First-principles data

With PET-OMat-S (machine-learned potential), we obtain for MoNbB2 in Pmc21 a V/N of 11.0 Å³/atom.

With HSE06 hybrid DFT, we obtain for ZnAuPt in I4mm a V/N of 15.4 Å³/atom.

Calculations on AuTa in Cmcm with DFT-LDA yield a V/N of 16.8 Å³/atom.

With DFT-LDA, we obtain for SnIrTe4 in C2/m (+3% uniaxial strain along [001]) a V/N of 27.1 Å³/atom.

With PET-OMat-S (machine-learned potential), we obtain for Ir2PdAl3 in P4/mmm a V/N of 14.0 Å³/atom.

Calculations on Nb4CN in I-4m2 with PET-OMAD-S (machine-learned potential) yield a V/N of 13.7 Å³/atom.

With HSE06 hybrid DFT, we obtain for Au5Cu in Cmmm a V/N of 16.7 Å³/atom.

Calculations on CuIrLi4 in I422 with DFT (PBEsol) yield a V/N of 15.3 Å³/atom.

With r2SCAN+SOC, we obtain for La2HfZrGe2 in C2/m a V/N of 25.3 Å³/atom.

With N12, we obtain for kotulskite (PdTe) in P63/mmc a V/N of 20.9 Å³/atom. As measured, PdTe (P63/mmc) has a volume of 21.17 Å³/atom (diffraction).

With DFT (PBEsol), we obtain for InRuZr2 in P4/mmm (at 4 GPa) a V/N of 18.8 Å³/atom.

Calculations on Sc2InP in C2/m with SOGGA11 yield a V/N of 23.1 Å³/atom.

Calculations on antifluorite lithium oxide with r2SCAN meta-GGA yield a V/N of 7.9 Å³/atom. Experimentally, it has a volume of 8.22 Å³/atom (diffraction).

With N12, we obtain for FeRh2In in P4/mmm (-1.5% uniaxial strain along [100]) a V/N of 14.7 Å³/atom.

With r2SCAN meta-GGA, we obtain for In3AlZn2Y6 in I4mm a V/N of 24.7 Å³/atom.

Calculations on CuLi4NCl2 in Immm with r2SCAN+SOC yield a V/N of 15.6 Å³/atom.

With PET-OMat-S (machine-learned potential), we obtain for ScRuNiAl in F-43m a V/N of 14.4 Å³/atom.

Calculations on Mg2CdZnTe4 in R3m with DFT (PBEsol) yield a V/N of 32.2 Å³/atom.

Calculations on Ca2MgPd2 in C2/m with HSE06 hybrid DFT yield a V/N of 23.1 Å³/atom.

With CHGNet 0.3.0 (machine-learned potential), we obtain for GeS2 (germanium disulfide) in P3121 (+0.75% biaxial strain in the (0001) plane) a V/N of 23.5 Å³/atom. Measurements on unstrained GeS2 (I-42d) find a volume of 22.88 Å³/atom (diffraction).

Calculations on SnTi2CaSrO8 in Cm with r2SCAN meta-GGA yield a V/N of 13.4 Å³/atom.

Calculations on CuLa2Si in Pmm2 with r2SCAN meta-GGA yield a V/N of 24.1 Å³/atom.

Calculations on YIrCoSi2 in I-4m2 with r2SCAN meta-GGA yield a V/N of 15.5 Å³/atom.

Calculations on Lu2TeSeH2 in P-6m2 (1 + 1 superlattice) with TM yield a V/N of 16.4 Å³/atom.

Calculations on Ba2SH2 in P-3m1 (at 8 GPa) with r2SCAN meta-GGA yield a V/N of 22.0 Å³/atom.

With DFT (PBEsol), we obtain for Cu3RhMg4 in P4/mmm a V/N of 14.9 Å³/atom.

Calculations on Hf2TiGeO8 in Cmmm with DFT-LDA yield a V/N of 10.9 Å³/atom.

Calculations on Mg2CdS2Se in R3m with HSE06 hybrid DFT yield a V/N of 24.7 Å³/atom.

Calculations on CdBeSSe in Cm with DFT (PBEsol) yield a V/N of 20.4 Å³/atom.

With r2SCAN meta-GGA, we obtain for TiSSe in Pnma a V/N of 21.8 Å³/atom.

Calculations on ZrLiNaF6 in P312 with r2SCAN meta-GGA yield a V/N of 13.2 Å³/atom.

Calculations on NaIH6 in R-3m with PET-MAD-S 1.6+D3(BJ) (machine-learned potential) (remark: doubtful: it relaxed to a cell whose proportions differ from the given one's by over 8%) yield a V/N of 17.9 Å³/atom.